Computed values

cubic Laves phase CaPt₂, point defect Hf(Ca), 1 out of 8 by DFT (PBE) -> N(E) within ~0.4 eV of EF 0.628 states/eV per atom
BaSrF₄ (space group R-3m, #166) by DFT (PBE) -> arithmetic mean of the Voigt and Reuss shear moduli 26.01 GPa, Young's modulus (Voigt–Reuss–Hill average) 67.98 GPa, C11 89.21 GPa, C12 42.20 GPa, C13 42.35 GPa
GeCrTe₃, vanadium atom occupying a Cr lattice site in a sheet, 1 out of 6 by DFT (PBEsol) -> total spin magnetic moment of the cell 17 Bohr magnetons, maximum site-projected spin moment 3.364 Bohr magnetons
Fe4Co6MnNi5 (space group Fmmm) by PET-OMat-S (machine-learned potential) -> bulk modulus B 150 GPa
rock-salt indium nitride by DFT (PBE) -> atomic volume 13 Å3/atom; vs expt.: InN (P63mc): volume 15.39 Å³/atom (diffraction)
WMoS₂Se₂ (space group Cm, #8) by DFT (LDA) -> calculated min. direct gap 1.331 eV; vs expt.: WMoS2Se2 (alloy, P63/mmc): optical gap 1.74 eV (nanostructure, UV-Vis absorbance)
boron nitride (space group Fmm2, #42), sheet, 5-layer by HSE06@PBE -> calculated min. direct gap 5.394 eV; vs expt.: BN (hexagonal (h-BN), P63/mmc): smallest direct gap 6.4 eV (film, 300 K, photocurrent spectroscopy)
InAlPAs (space group P3m1, #156), point defect Se(As), +1% biaxial strain in the (0001) plane (indexed on the ordered cell), 25% Se doping by DFT (PBE) -> calculated width of the largest electronic gap close to EF 0.997 eV, calculated HOMO-LUMO gap 0.000 eV
YNi2Ge2 (space group I4/mmm) by DFT (PBE) -> atomic volume 16 Å3/atom
orthorhombic germanium monosulfide (space group Pnma, #62), sheet, 3-layer by DFT (LDA) -> EA 3.9 eV; vs expt.: GeS (Pnma): electron affinity 4.11 eV (photoemission ionisation energy minus band gap)
yttrium niobate (001) surface (space group P2/c, #13), slab thickness = 7.9 Å by DFT (PBEsol) -> E_surf 1.0 J/m²
NiCuAl₃ (11-20) surface (space group P-3m1, #164), slab thickness = 4.1 Å by DFT (PBEsol) (remark: doubtful) -> N(E) within ~0.2 eV of EF 0.606 states/eV per atom